Computed values

r²SCAN+D3(BJ) predicts that InAg4(10-11) (space group No. 166) (slab thickness = 7.7 Å) has an electronic DOS in a window of about ±0.2 eV centered on the Fermi energy of 0.323 states/eV per atom.
r2SCAN predicts that a substitutional copper impurity at the platinum site (site 2 of 4) in ZnPt9Hf2 (space group No. 123) (site fraction 1/18) has an a-axis length of 3.963 Å, a cell parameter along the c axis of 11.88 Å, a doped-site bond distance d_avg, averaged over the 12 nearest neighbours of 2.814 Å and a volumetric strain based on volume per atom of -0.570 %.
r2SCAN predicts that the neutral hafnium self-interstitial in ordered Hf0.25Zr0.75O2 (space group No. 21) (relative to the pure elements, supercell of 36 atoms) (remark: doubtful: a label or description may not fit the structure that was computed) has a ΔEf of 3.92 eV.
PBEsol+DMFT gives NiIr3(1 1 0) (space group No. 47) (slab thickness = 4.4 Å) a maximum PM-phase persistent d-shell moment of 0.211 Bohr magnetons, a maximum equal-time d-shell moment of 1.065 Bohr magnetons and a mass enhancement m*/m of 1.222.
PBEsol gives AlB2-type YB2(10-11) (slab thickness = 6.8 Å) a surface energy per unit area of 1.99 J/m^2.
r2SCAN predicts that Cd4Zn2Mg3Se9 (space group No. 8) has an atomic volume of 26.5 A^3/atom.
r²SCAN+D3(BJ)-ATM predicts that Cl substituting for B (site 1 of 5) in MgB7 (space group C2/m) (1 in 56) has an energy of substitution of 7.37 eV.
BEEF-vdW predicts that a neutral bismuth-on-platinum antisite defect (next to 4 Bi and 8 Pt) in BiPt6Mg (space group No. 123) (relative to the pure elements, supercell of 32 atoms) (remark: doubtful: it includes the strain energy of another functional's geometry) has a ΔEf of 3.18 eV.
r²SCAN+rVV10+SOC gives a substitutional lead impurity at the arsenic site (5-fold site) in PdIrLaAs2 (space group No. 129) (site fraction 1/16) (remark: doubtful: the differences between the cells may be largely numerical noise or rounding) an electronic DOS in a window of about ±0.4 eV centered on the Fermi energy of 0.423 states/eV per atom.
r²SCAN+D3(BJ) gives LiC6 (space group No. 191) an electronic DOS in a window of about ±0.2 eV centered on the Fermi energy of 0.152 states/eV per atom.
When TaScBa2O6 (Fm-3m) is measured, the band gap is 4.66 eV (powder, diffuse reflectance). RS-DDH gives cubic double perovskite TaScBa2O6 a theoretical VBM–CBM gap of 5.00 eV.
PBEsol gives ZnMg2SSe2(1 0 0) (space group No. 36) (slab thickness = 12.3 Å) a surface energy per unit area of 0.50 J/m^2.
mBEEF predicts that Ba8BO15 (space group No. 8) has a highest spin moment of any atom of 0.177 Bohr magnetons.
HSE06 predicts that Li substituting for Si in Hf5Si3 (space group P63/mcm) (1 in 12) has an electronic DOS in a window of about ±0.4 eV centered on the Fermi energy of 0.378 states/eV per atom.
LDA predicts that PbIn2CaBr6 (space group No. 146) has a hole effective mass mh* harmonically averaged over directions of 2.384 m0.
r2SCAN predicts that a substitutional tellurium impurity at the silicon site (site 2 of 2) in alpha-Si3N4 (site fraction 1/12) has an a-axis length of 7.966 Å, a cell parameter along the c axis of 5.617 Å, a doped-site bond distance d_avg, averaged over the 4 nearest neighbours of 2.054 Å and a volumetric strain based on volume per atom of 5.053 %.